Cs₂PtF₆ (space group Fm3̄m, No. 225), (110) surface, thickness t = 6.3 Å by DFT (PBEsol) => surface energy σ 0.14 J m-2
Hf₅ZrN₄O₆ (space group Cm, No. 8), neutral hafnium vacancy (site 3 of 5), 32 atoms per supercell by AM05 => net spin magnetisation per cell 4 Bohr magnetons, largest single-site spin moment (m_max) 1.014 Bohr magnetons
Ge5Si2C (space group Cm), neutral C vacancy, 32-atom cell by GFN1-xTB (tight binding) => density of electronic states g(E) within roughly 0.4 eV on either side of the Fermi level 0.266 states/eV per atom
La₈SiBi₅ (space group I4̄, No. 82), neutral interstitial helium, 28-atom supercell, elemental reference states by r2SCAN meta-GGA => formation energy 0.93 eV
Sr6Hg4Sn3Ge (space group C2) by PET-MAD-S 1.6 (machine-learned potential) => formation enthalpy -0.63 eV per atom
Fe6Pt5Ni (space group Immm) by DFT (PBEsol) => density of electronic states g(E) within roughly 0.4 eV on either side of the Fermi level 0.786 states/eV per atom, near-E_F spin polarization -27.56 %, largest single-site spin moment (m_max) 2.861 Bohr magnetons
ordered Hf₀.₇₅Ti₀.₂₅S₂ (space group R3̄m, No. 166) by rVV10 => electron effective mass 0.55 m_0
Cs₄TlBi₃ (space group Pmm2, No. 25), neutral interstitial fluorine, 32-atom supercell, elemental reference states by r2SCAN meta-GGA => formation energy -4.54 eV
MnFeGe (space group Pmmn, No. 59), (010) surface, thickness t = 9.4 Å by DFT (PBEsol) => surface energy σ 2.15 J m-2
MgWRh2 (space group P4/mmm), (110) surface, 8.1 Å film by MS-PBEl => E_vac − E_F 4.50 eV
NiAs-type AlP (space group P63/mmc), (10-10) surface, 12.4 Å film by r2SCAN+rVV10 (remark: doubtful: it includes the strain energy of another functional's geometry) => surface energy σ 1.37 J m-2
K₂Sn₃Te₅ (space group C2/m, No. 12) by PET-MAD-S 1.6+D3(BJ) (machine-learned potential) => formation enthalpy -0.60 eV per atom
Fe₈Ir (space group C2/m, No. 12) by DFT (PBEsol) => density of electronic states g(E) within roughly 0.4 eV on either side of the Fermi level 0.914 states/eV per atom, near-E_F spin polarization 21.71 %, largest single-site spin moment (m_max) 2.371 Bohr magnetons
Ti₂InN MAX phase, beryllium-for-indium substitution, 1/8 substitution by DFT (PBEsol) => density of electronic states g(E) within roughly 0.4 eV on either side of the Fermi level 0.496 states/eV per atom
WSSe (space group Pnma, No. 62) by HISS => calculated minimum direct band gap 2.013 eV, hole effective mass (harmonic mean over directions) 0.655 m_0 [experiment: WSSe (alloy, P63/mmc): optical gap 1.77 eV (1 layer, micro-photoluminescence peak)]
SbAt₃ (space group R3̄, No. 148) by optB88-vdW => lowest optical phonon frequency at Γ (imaginary shown as negative) 26.66 cm-1
HfFe₂Ni₃ (space group Imm2, No. 44) by PET-OMat-S (machine-learned potential) => Voigt–Reuss–Hill shear modulus 70.93 GPa, E_Hill 184.9 GPa, maximum zone-centre phonon frequency ω_max of the modelled cell 376.8 cm-1, ΔH_mix relative to HfFe₅ (F4̄3m) and HfNi₅ (F4̄3m) 51.30 meV per atom, Hill-averaged Poisson ratio 0.304, aggregate compressional wave velocity V_P 4.994 km s⁻¹
CuAu-type CuInS₂, aluminum-for-indium substitution, 1/8 substitution by DFT-LDA (remark: doubtful: it includes the strain energy of another functional's geometry) => substitutional energy -1.30 eV
CuPt-ordered GaP₀.₅As₀.₅ by DFT (PBEsol) => V/N 21.4 Å³ per atom
Pt8In2P (space group Cmmm) by r2SCAN+SOC => density of electronic states g(E) within roughly 0.4 eV on either side of the Fermi level 0.423 states/eV per atom
SnGePbSi₅ (space group Cm, No. 8) by DFT-LDA => density of electronic states g(E) within roughly 0.4 eV on either side of the Fermi level 0.098 states/eV per atom
Pt₂NiGe₄ (space group R3̄m, No. 166) by DFT (PBEsol) => lowest optical phonon frequency at Γ (imaginary shown as negative) 44.80 cm-1
Sc₄AgCu (space group P4/mmm, No. 123) by r2SCAN+D3(BJ) => formation enthalpy -0.16 eV per atom
SrMo2Si2C (space group P4/mmm), neutral Mo interstitial, 24-atom cell by DFT (PBEsol) => density of electronic states g(E) within roughly 0.4 eV on either side of the Fermi level 0.494 states/eV per atom
Mn₂Fe₅Co (space group R3m, No. 160), (112̄0) surface, thickness t = 3.6 Å by PET-OMat-S (machine-learned potential) => surface energy σ 2.62 J m-2
Fe₆GaSi (space group P4/mmm, No. 123), aluminum-for-gallium substitution, 1/4 substitution by r2SCAN meta-GGA => density of electronic states g(E) within roughly 0.4 eV on either side of the Fermi level 0.733 states/eV per atom, near-E_F spin polarization -44.06 %, net spin magnetisation per cell 53.32 Bohr magnetons, largest single-site spin moment (m_max) 2.571 Bohr magnetons
Cd₃HgSeTe₃ (space group P1, No. 1) by HSE06 hybrid DFT => calculated largest gap near E_F 0.794 eV, calculated gap between the highest occupied and lowest unoccupied levels 0.794 eV
Ti₂CoNi₂Si₄ (space group P3m1, No. 156), (112̄0) surface, thickness t = 3.8 Å by DFT (PBEsol) => density of electronic states g(E) within roughly 0.2 eV on either side of the Fermi level 0.778 states/eV per atom
CrHfCN (space group P4/mmm), F substituting for C, 1 in 8 by HSE06 hybrid DFT => net spin magnetisation per cell 0.331 Bohr magnetons, largest single-site spin moment (m_max) 3.338 Bohr magnetons
YMn₆Ge₆ (space group P6/mmm, No. 191), arsenic-for-germanium substitution (site 2 of 3), 16.7% As doping by PBEsol+SOC => density of electronic states g(E) within roughly 0.4 eV on either side of the Fermi level 0.567 states/eV per atom, net spin magnetisation per cell 11.87 Bohr magnetons, largest single-site spin moment (m_max) 2.098 Bohr magnetons, maximum absolute local orbital moment 0.025 Bohr magnetons
MgScTa (space group Fmm2) by DFT-LDA (remark: doubtful: the average over energy may be far from the value at the Fermi level itself, and can even change the other way) => density of electronic states g(E) within roughly 0.4 eV on either side of the Fermi level 0.712 states/eV per atom
PuZn₂ (space group Fd3̄m, No. 227) by HSE06 hybrid DFT => density of electronic states g(E) within roughly 0.4 eV on either side of the Fermi level 0.896 states/eV per atom, near-E_F spin polarization 44.78 %, largest single-site spin moment (m_max) 5.137 Bohr magnetons